Computed values

DFT (LDA) gives triclinic BaAgO4 (P-1, #2) a calculated bandgap of 0.73 eV.
PBEsol+DMFT gives rhombohedral Cd5Mn3Se4Te4 (R3m, #160) (remark: not the ground state) a calculated bandgap of 0.72 eV.
MVS predicts that ZrTiFeAl3 (R3m) has a calculated bandgap of 0.00 eV.
DFT-HSE06 predicts that W2TiSi2C5 (R3m) (+3% uniaxial strain along [0001], other dimensions held) has a calculated bandgap of 0.00 eV.
DFT-HSE06 gives rhombohedral V2Zn2C (R-3m, #166) a calculated bandgap of 0.00 eV.
HSEsol+SOC predicts that rhombohedral ZnSnAsSb (R3m, #160) has a calculated bandgap of 0.20 eV.
evGW0@r2SCAN gives trigonal Ca3STe2 (P-3m1, #164) (on the lattice of Sr3STe2) a calculated bandgap of 3.57 eV.
DFT-HSE06 gives hexagonal WRu2 (P63/mmc, #194) a calculated bandgap of 0.00 eV.
MN12-SX gives monoclinic CsKBe2Br6 (Cm, #8) (-1.5% biaxial strain in the (100) plane) a calculated bandgap of 4.83 eV.
SCAN predicts that rhombohedral zirconium(IV) selenide (R-3m, #166) (+0.75% biaxial strain in the (0001) plane) has a calculated bandgap of 0.71 eV. Measurements on unstrained ZrSe2 (1T, P-3m1) find a band gap of 1.2 eV.
DFT-HSE06 predicts that W3NbC4 (P-6m2) has a calculated bandgap of 0.00 eV.
DD-r2SCANH gives trigonal ScAl3N4 (P3m1, #156) a calculated bandgap of 4.78 eV.
DFT-r2SCAN gives rhombohedral Al5N2As2Sb (R3m, #160) (on the lattice of Ga5N2As2Sb) a calculated bandgap of 0.00 eV.
DFT-r2SCAN predicts that orthorhombic iron palladium (Fddd, #70) has a calculated bandgap of 0.00 eV.
DFT-HSE06 predicts that chalcopyrite copper thiogallate has a calculated bandgap of 2.15 eV. When CuGaS2 (I-42d) is measured, the band gap is 2.53 eV (with an exciton binding energy of 29 meV added, extrapolated to 0 K, by photoluminescence, on a single crystal).
MGGAC predicts that monoclinic Mg2TaO3 (C2/m, #12) has a calculated bandgap of 0.00 eV.